Calculated properties

formula, space group, system, functional, remark, result, measured
Cu3Mg8SbO12, "P-31m, #162", -, HSEsol, -, calculated band gap 2.80 eV, -
Li4HgCdSn2S8, Pm, -, r2SCAN+rVV10, -, D_calc 3.85 g/cm^3; energy above the convex hull of competing phases 0 meV per atom; crystal binding energy relative to isolated atoms 3.44 eV/atom, -
TaNb2N3 (tantalum niobium nitride), "P-6, #174", -, r2SCAN, -, D_calc 9.91 g/cm^3; energy above the convex hull of competing phases -2 meV per atom; crystal binding energy relative to isolated atoms 7.22 eV/atom; total density of states (TDOS) at E_F 0.11 per eV per atom, -
Rb3W2Si2N8, P-4m2, -, "r2SCAN, harmonic", -, "minimum optical phonon frequency at q = 0 (r2SCAN, imaginary given as negative) 37 cm⁻¹; ω_max(Γ) (r2SCAN, no LO-TO splitting) 1192 cm⁻¹; lowest cell-doubling phonon frequency (r2SCAN, negative if imaginary) 13 cm⁻¹; largest imaginary phonon frequency (r2SCAN, given as negative, 0 if none) 0 cm⁻¹; highest phonon frequency calculated with r2SCAN 1196 cm⁻¹; ⟨ω_ph⟩ (r2SCAN) 386 cm⁻¹", -
Sc2Hf4TaN8, I4/mmm, -, r2SCAN, -, enthalpy of formation -1.89 eV/atom, -
MgMnW3N5 (magnesium manganese tungsten nitride), "Cm, #8", -, r2SCAN, -, highest magnetic moment on any atom 3.39 Bohr magnetons; net magnetization 0.00 T; absolute DOS spin polarization at E_F 0.00 %; ferromagnetic stabilization energy relative to the lowest competing magnetic order -179 meV per magnetic atom, -
intermetallic Ta2WAu, "P4/nmm, #129", -, PBEsol, -, D_calc 18.28 g/cm^3; energy above the convex hull of competing phases 23 meV per atom; total density of states (TDOS) at E_F 0.56 per eV per atom, -
alpha-PbO2-type GeO2, "Pbcn, #60", -, HSE06, -, calculated E_g^dir 3.90 eV, "GeO2 (rutile, P42/mnm): band gap = 4.68 eV (10 K, optical absorption)"
L12 Mg3In, "Pm-3m, #221", -, r2SCAN, -, bulk modulus B_0 45 GPa, -
Bi3O4I, Pna21, -, HSE06, -, calculated E_g^dir 3.69 eV; bandgap calculated with spin–orbit coupling (SOC) 3.12 eV, -
K2Ir3Ge3 (potassium iridium germanide), "Cmcm, #63", -, r2SCAN, -, D_calc 7.95 g/cm^3; energy above the convex hull of competing phases 65 meV per atom; crystal binding energy relative to isolated atoms 4.64 eV/atom; total density of states (TDOS) at E_F 0.36 per eV per atom, -
Nd2MoTe4O14, "P-1, #2", Sb atom occupying a Te lattice site, "r2SCAN, against HSE06's band edges", 4f levels left out, donor ionization energy 2.92 eV; energy separation between the deepest defect level and the nearest band edge 1.50 eV; dopant acceptor ionisation energy from the valence-band edge 1.50 eV, -
BeWN2 (beryllium tungsten nitride), "P63mc, #186", -, HSE06, -, calculated band gap 1.90 eV, -
CsSbO3, "R-3, #148", -, r2SCAN+rVV10, -, bulk modulus B_0 48 GPa, -
Th7Co4Ge3Si6, P-6, -, r2SCAN, -, volume per atom 20.6 A^3/atom, -
LiMg4AlV4O10, "P21/m, #11", -, r2SCAN+U, -, shear modulus 120 GPa; E-modulus 292 GPa, -
Sr15SnW8O40, P1, -, r2SCAN, -, shear modulus 46 GPa; E-modulus 117 GPa, -
Zr4SnB2N2, "P63mc, #186", -, PBEsol, -, bulk modulus B_0 197 GPa, -
AgBiS2 (silver bismuth sulfide), "R-3m, #166", (10-14) facet, r2SCAN+rVV10, -, surface energy per unit area 0.48 J/m², -
BaTi3O7 (barium titanium oxide), "P21/m, #11", (010) facet, r2SCAN, -, surface energy per unit area 0.76 J/m², -
BaCa2H6 (barium calcium hydride), "P-62m, #189", (10-11) facet, r2SCAN, -, surface energy per unit area 0.41 J/m², -
intermetallic CoNi2CuGa6, "P3m1, #156", "(01-12) facet, non-spin-polarized", r2SCAN, -, surface energy per unit area 1.31 J/m², -
GeWO4, "P21/c, #14", -, PBEsol, -, net spin moment 0.00 μB per atom, -
RbCuZnTe2 (rubidium copper zinc telluride), "I-4m2, #119", (102) facet, r2SCAN+rVV10, about 2.6 eV less on a face of like energy; the crystal distorts in a learned potential, ionization potential (semilocal DFT) 4.27 eV; electron affinity E_ea calculated with a semilocal XC functional 2.99 eV, -
Ag14Te (silver telluride), "P4/nmm, #129", -, r2SCAN+rVV10, -, enthalpy of formation -0.01 eV/atom, -
CsHf4O7N, "C2/c, #15", -, r2SCAN, -, calculated band gap 4.38 eV, -
Tl4Ta3WO12 (thallium tantalum tungsten oxide), "R-3m, #166", neutral O vacancy, r2SCAN+rVV10, -, change in net magnetic moment per vacancy 1.32 Bohr magnetons, -
columbite NiNb2O6, -, -, r2SCAN, the magnetic order is undecided, net spin moment 0.22 μB per atom, -
CaYGaGeO6, "I41/a, #88", -, r2SCAN+rVV10, -, shear modulus 69 GPa; E-modulus 179 GPa, -
Pt3Ga2GeSi3, "Imm2, #44", (031) facet, r2SCAN, -, surface energy per unit area 0.95 J/m², -
TiW4C5 (titanium tungsten carbide), "P-6m2, #187", -, r2SCAN, -, calculated band gap 0.00 eV, -
PbNi2SnO6 (lead nickel tin oxide), "R3, #146", -, r2SCAN+U, -, enthalpy of formation -1.40 eV/atom, -